{"compound": "Sn3GeO8", "space_group": "C2/m", "system": "(001) plane strained biaxially by +1.5%", "method": "DFT-PBEsol", "longest distance from Sn to its first shell of neighbours [Å]": 2.104, "strain normal to the (001) plane [%]": -1.835}
{"compound": "GeSi3", "space_group": "P3m1", "system": "-2% biaxial strain in the (10-10) plane", "method": "PET-OMat-S (machine-learned potential)", "lowest optical phonon at the zone centre (negative if imaginary) [cm⁻¹]": 82.69}
{"compound": "body-centered tetragonal Sn", "space_group": "I4/mmm", "method": "DFT-PBE", "bulk modulus [GPa]": 47, "experimental value": "bulk modulus = 56.65 GPa (body-centered tetragonal, high-pressure phase, extrapolated to zero pressure, diamond anvil XRD)"}
{"compound": "Zr6BiSb", "space_group": "P-6m2", "method": "DFT (LDA)", "density of states within about 0.2 eV of the Fermi level [states/eV per atom]": 1.208}
{"compound": "Fe7Pt4Ni3", "space_group": "Pm", "method": "RPBE", "magnetic moment [μB per atom]": 1.62}
{"compound": "FePd3", "space_group": "Pmmm", "method": "EAM (force field)", "remark": "without LO-TO splitting", "highest zone-center phonon [cm⁻¹]": 231}
{"compound": "LaH2F", "space_group": "P6/mmm", "system": "-1% uniaxial deformation along [11-20]", "method": "MS2", "volume [Å³ per atom]": 17.3}
{"compound": "RuCrCoSi", "space_group": "F-43m", "method": "MACE-MPA-0 (machine-learned potential)", "shear modulus (Hill average) [GPa]": 60.19, "Young's modulus (Hill average) [GPa]": 165.4, "elastic constant C11 [GPa]": 255.0, "elastic constant C12 [GPa]": 200.6, "elastic constant C44 [GPa]": 101.6, "Poisson's ratio (Hill average)": 0.374}
{"compound": "SnSiGe2", "space_group": "P3m1", "method": "PW91+SOC", "density of states within about 0.2 eV of the Fermi level [states/eV per atom]": 0.084}
{"compound": "B1 InN", "method": "PET-OMAD-S (machine-learned potential)", "volume [Å³ per atom]": 12.6, "experimental value": "InN (P63mc): volume = 15.39 Å³/atom (diffraction)"}
{"compound": "MgCdTe2", "space_group": "R3m", "system": "(0001) plane strained biaxially by -2%", "method": "DFT-PBEsol", "lattice constant a [Å]": 4.487, "lattice constant c [Å]": 22.74, "density [g/cm³]": 4.925, "mean distance to the nearest neighbour [Å]": 2.775, "shortest distance from Te to its first shell of neighbours [Å]": 2.763, "longest distance from Te to its first shell of neighbours [Å]": 2.801}
{"compound": "BeZn3S4", "space_group": "P3m1", "system": "(11-20) plane strained biaxially by -2%", "method": "DFT-r2SCAN", "strain normal to the (11-20) plane [%]": 1.723}
{"compound": "Pt3Se4S2", "space_group": "R3", "method": "PBE+D3(BJ)", "remark": "doubtful", "density of states within about 0.2 eV of the Fermi level [states/eV per atom]": 0.167}
{"compound": "AgYTe2", "space_group": "P-4m2", "system": "at 1 GPa", "method": "DFT-PBE", "lattice constant a [Å]": 4.768, "lattice constant c [Å]": 6.446, "density [g/cm³]": 5.122, "mean distance to the nearest neighbour [Å]": 2.848, "mean distance from the Y site to its 4 nearest neighbours [Å]": 2.940, "experimental value": "AgYTe2 (trigonal, CuScS2 type, P3m1) at ambient pressure: density = 6.6 g/cm³ (X-ray)"}
{"compound": "TiVGe2Si2", "space_group": "C2", "system": "+2.4% [010]/[100] shear strain", "method": "DFT-PBEsol", "density of states within about 0.2 eV of the Fermi level [states/eV per atom]": 0.356, "energy relative to the unstrained cell [meV/atom]": 2.845, "shear stress [GPa]": 2.726}
{"compound": "SiSSe", "space_group": "I212121", "method": "DFT-PBE", "volume [Å³ per atom]": 25.3}
{"compound": "Pt2CdSe3", "space_group": "P-3m1", "method": "PET-OMat-S (machine-learned potential)", "volume [Å³ per atom]": 21.8}
{"compound": "HgZnS2", "space_group": "P3m1", "system": "(0001) plane strained biaxially by -1.2%", "method": "PET-OMat-S+D3(BJ) (machine-learned potential)", "volume [Å³ per atom]": 22.1}
{"compound": "TeMoO6", "space_group": "Pmm2", "system": "at 12 GPa", "method": "DFT-PBE", "lattice constant a [Å]": 3.730, "lattice constant b [Å]": 7.454, "lattice constant c [Å]": 3.785, "density [g/cm³]": 5.042, "mean distance to the nearest neighbour [Å]": 1.835, "shortest distance from Te to its first shell of neighbours [Å]": 1.865}
{"compound": "Li2TaNbO6", "space_group": "R-3", "system": "at 2 GPa", "method": "HSE06@PBE", "calculated band gap [eV]": 4.86}
{"compound": "YGaAlN3", "space_group": "P21", "method": "DFT-PBE", "remark": "doubtful: it includes the strain energy of another functional's geometry", "energy relative to the Cc order [meV/atom]": -0.435}
{"compound": "MnFePd6", "space_group": "Fm-3m", "system": "+1.5% biaxial strain in the (001) plane", "method": "CHGNet 0.3.0 (machine-learned potential)", "volume [Å³ per atom]": 15.0}
{"compound": "hexagonal ZnIn2S4", "space_group": "P63mc", "system": "-3% uniaxial deformation along [1-100]", "method": "PBE+D3(BJ)", "remark": "doubtful: the gap is so narrow that the bands may be crossed or inverted", "calculated smallest direct gap [eV]": 0.134, "experimental value": "unstrained ZnIn2S4 (hexagonal, P63mc): band gap = 2.4 eV (powder, UV-vis diffuse reflectance)"}
{"compound": "Ta3WC4", "space_group": "C2/c", "method": "SevenNet-l3i5 (machine-learned potential)", "volume [Å³ per atom]": 11.1}
{"compound": "Mg3PAs", "space_group": "Cmme", "system": "(100) plane strained biaxially by -3%", "method": "DFT-PBE", "lattice constant a [Å]": 8.682, "lattice constant b [Å]": 8.505, "lattice constant c [Å]": 5.932, "density [g/cm³]": 2.712, "mean distance to the nearest neighbour [Å]": 2.588, "shortest distance from As to its first shell of neighbours [Å]": 2.608}
{"compound": "MgCd2SSe2", "space_group": "Imm2", "system": "(001) plane strained biaxially by -1.2%", "method": "PET-OMAD-S (machine-learned potential)", "lowest optical phonon at the zone centre (negative if imaginary) [cm⁻¹]": 38.68}
{"compound": "natisite-type Li2TiGeO5", "system": "external pressure of 15 GPa", "method": "mBJ", "electron effective mass [electron masses]": 1.57}
{"compound": "TlCl", "space_group": "Pm-3m", "method": "DFT-PBE", "bulk modulus [GPa]": 23, "experimental value": "bulk modulus = 23.56 GPa (cubic)"}
{"compound": "Ti3NbN4", "space_group": "Pm-3m", "method": "vdW-DF-C09", "density of states within about 0.2 eV of the Fermi level [states/eV per atom]": 0.422, "shear modulus (Hill average) [GPa]": 200.7, "Young's modulus (Hill average) [GPa]": 494.7, "elastic constant C11 [GPa]": 712.4, "elastic constant C12 [GPa]": 106.1, "elastic constant C44 [GPa]": 151.4}
{"compound": "NbZrO4", "space_group": "P-4m2", "method": "DFT-PBEsol", "density of states within about 0.2 eV of the Fermi level [states/eV per atom]": 0.633}
{"compound": "Ta2WCN2", "space_group": "Pm", "system": "-2.4% biaxial strain in the (010) plane", "method": "DFT-PBE", "density of states within about 0.2 eV of the Fermi level [states/eV per atom]": 0.132, "energy relative to the unstrained cell [meV/atom]": 30.21, "mean in-plane stress, positive in tension [GPa]": -17.42}
{"compound": "NaLaTi2O6", "space_group": "P4/mmm", "method": "DFT-PBEsol", "remark": "doubtful", "hole mass (harmonic mean over directions) [m_e]": 1.226}